First-principles data

* TaMoRuPt in Ama2, No. 40: DFT (r2SCAN) average volume per atom 16 Å3/atom
* L21 TiCo2Al: SOGGA average volume per atom 12 Å3/atom
* In2GaAl2N5 in I-4m2: DFT (r2SCAN) average volume per atom 13 Å3/atom
* Mg2PtPd in Cmmm, No. 65: PET-MAD-S 1.6 (machine-learned potential) average volume per atom 16 Å3/atom
* CH2N4 in P1, at 2 GPa: rVV10 average volume per atom 9 Å3/atom
* CaAuP in P63/mmc, No. 194: PET-OMAD-S (machine-learned potential) average volume per atom 20 Å3/atom; vs experimental value: volume 20.47 Å³/atom (diffraction)
* BaAg2As2 in I4/mmm: PBEsol+D3(BJ) average volume per atom 22 Å3/atom; vs experimental value: volume 23.02 Å³/atom (295 K, diffraction)
* In3Al2N4Sb in R3m: hybrid DFT (HSE06) average volume per atom 16 Å3/atom
* La4SnSe3 in I4/mmm, No. 139, under uniaxial strain of -0.8% in the [100] direction: HISS average volume per atom 30 Å3/atom
* Hf4NbMoC6 in C2/m, No. 12: hybrid DFT (HSE06) average volume per atom 12 Å3/atom
* KRbH2F4 in I422: DFT (PBEsol) average volume per atom 14 Å3/atom
* Ir2AuZn4 in Cmmm: SevenNet-l3i5 (machine-learned potential) average volume per atom 16 Å3/atom
* Ta2NbV3AsP5 in Cm, No. 8: SevenNet-0 (machine-learned potential) average volume per atom 15 Å3/atom
* Pd2Te in P63/mmc: SOGGA average volume per atom 19 Å3/atom
* Mg5ZnS2Te4 in P3m1, No. 156: AM05 average volume per atom 30 Å3/atom
* Ba2Ag2AsBi in P-6m2: DFT (PBEsol) average volume per atom 29 Å3/atom